DFT results

H2PO2Cl [P1] by r2SCAN+D4 → ρ 1.84 g cm⁻³, energy relative to competing phases 65 meV/atom
TiCl3 [P-1] by r2SCAN+U → volume per atom 28.7 Å³/atom [experiment: TiCl3 (R-3): volume 24.04 Å³/atom (diffraction)]
Cs3Bi2Cl6F3 [P-3m1] by r2SCAN+rVV10 → volume per atom 28.2 Å³/atom
Cs2TlFeF6 [Fm-3m] by r2SCAN+U → ρ 5.41 g cm⁻³, energy relative to competing phases -18 meV/atom
LaRh3Ga2 [P6/mmm] by DFT-r2SCAN → formation enthalpy -0.87 eV per atom
Mn2Nb2O9 [P1] by r2SCAN+U → formation enthalpy -2.42 eV per atom
Re5Ni [P-62m] by DFT-r2SCAN → formation enthalpy -0.03 eV per atom
Cu4NiTiSe4 [I-4] by DFT-HSE06 → calculated bandgap energy 1.14 eV
CsB2F7 [Pc] by r2SCAN0 → formation enthalpy -3.25 eV per atom
Pd6In2B [I4/mmm] by DFT-r2SCAN → ρ 10.58 g cm⁻³, energy relative to competing phases 70 meV/atom, cohesion energy 4.41 eV per atom, density of states at the Fermi energy 0.36 per eV per atom
Lu2Pt3Au3 [R-3m] by DFT-r2SCAN → bulk elastic modulus 165 GPa
SiNH [Pmn21] by DFT-r2SCAN → volume per atom 11.5 Å³/atom
Na5FeO3 [Cmc21], element: Fe by PBEsol+U+V (U and V by linear response) → largest atomic magnetic moment from PBEsol+U+V 2.69 μ_B
NaTcO(AsO4) [Pnma] by DFT-r2SCAN → net spin moment 0.00 μB per atom
ScFeGa4Al [P4/mmm] by DFT-r2SCAN → highest magnetic moment on any atom 2.09 μ_B, magnetization 0.00 T, modulus of the electron spin polarization P(EF) 0.0 %, min(E_non-FM) − EFM -192 meV per magnetic atom
LiY2CuGe2 [P-6m2] by DFT-r2SCAN → ρ 5.61 g cm⁻³, energy relative to competing phases 22 meV/atom, cohesion energy 4.35 eV per atom, density of states at the Fermi energy 0.15 per eV per atom